Calculated properties

formula; symmetry; system; method; remark; result; observed
Hf2TaNbCr8; P-4m2, No. 115; -; MACE-MPA-0 (machine-learned potential); -; formation energy -0.11 eV/atom; -
KClF6; R-3m, No. 166; -; DFT-PBEsol; -; volume 15.3 Å³/atom; -
PuPd2Si2; I4/mmm, No. 139; -; DFT (LDA); -; theoretical band gap 0.00 eV; -
W2RuPt9; P4/mmm, No. 123; -; HISS; -; density of states within about 0.4 eV of the Fermi level 0.604 states/eV per atom; -
H4MnO2Cl2; C2/m, No. 12; ε_[001] = -3%, uniaxial; DFT-PBEsol; not the ground state; volume 12.5 Å³/atom; unstrained H4MnO2Cl2 (C2/m): volume = 13.22 Å³/atom (diffraction)
CdPb4S5; I4/mmm; +2% uniaxial strain along [100]; DFT (LDA); -; theoretical band gap 0.48 eV; -
ScAu4As2; P42/mnm; -; DFT-PBEsol; -; theoretical band gap 0.00 eV; -
Hf2N; P42/mnm; -; DFT-r2SCAN; -; density of states within about 0.2 eV of the Fermi level 0.393 states/eV per atom; -
SrMgAg2In2; P-3m1, No. 164; -; WC; -; volume 24.1 Å³/atom; -
C2H6Hg2O6Te2; C2/c; at 6 GPa; RS-DDH; -; theoretical band gap 3.30 eV; -
NbCrMo2C2N2; P-3m1; -; DFT-r2SCAN; -; density of states within about 0.4 eV of the Fermi level 0.386 states/eV per atom; -
CO2; Pbcn; -; optB86b-vdW; -; lowest optical phonon at the zone centre (negative if imaginary) -33.14 cm⁻¹; -
Li2HfBr6; P-31m; -; rev-vdW-DF2; -; formation energy -1.75 eV/atom; -
C5H14ClN3; P21/c; -; PET-OMAD-S+D3(BJ) (machine-learned potential); -; volume 8.3 Å³/atom; volume = 8.96 Å³/atom (143 K, diffraction)
Sc4AuAg2Cd; R-3m, No. 166; -; DFT (LDA); -; density of states within about 0.2 eV of the Fermi level 0.959 states/eV per atom; -
C11H7N; P21; +0.75% biaxial strain in the (001) plane; r2SCAN+D4; -; "hole mass (harmonic mean over directions) 2.961 m_e; energy relative to the unstrained cell 0.070 meV/atom; mean in-plane stress, positive in tension 0.129 GPa"; -
NbSI2; C2; -; MS2; -; theoretical smallest direct gap 0.876 eV; -
La2Pt4InSi3; P-4m2, No. 115; -; PET-MAD-S 1.6 (machine-learned potential); -; "shear modulus (Hill average) 33.49 GPa; Young's modulus (Hill average) 91.93 GPa; elastic constant C11 170.0 GPa; elastic constant C12 74.75 GPa; elastic constant C13 111.0 GPa; elastic constant C33 153.0 GPa"; -
W2MoReSe8; Imm2, No. 44; under biaxial strain of +1% in the (010) plane; rev-vdW-DF2; -; "density of states within about 0.4 eV of the Fermi level 0.240 states/eV per atom; energy relative to the unstrained cell 2.289 meV/atom; mean in-plane stress, positive in tension 1.757 GPa"; -
Cr6InP; Pm-3, No. 200; -; vdW-DF-cx; -; volume 12.3 Å³/atom; -
FeSbO4; I4_1md, No. 109; under biaxial strain of -2.4% in the (001) plane; PBEsol+DMFT; -; "largest lasting moment of a d shell in the paramagnet 4.698 μB; largest instantaneous moment of a d shell 4.726 μB"; -
VCu2; Immm, No. 71; -; DFT-HSE06; -; "density of states within about 0.2 eV of the Fermi level 0.220 states/eV per atom; mean Fermi velocity 5.724 10⁵ m/s"; -
Ta7Pt6; R-3m, No. 166; -; MACE-MPA-0 (machine-learned potential); -; volume 16.8 Å³/atom; -
Ga3B3N4As2; Amm2, No. 38; -; SCAN+rVV10; -; density of states within about 0.4 eV of the Fermi level 0.158 states/eV per atom; -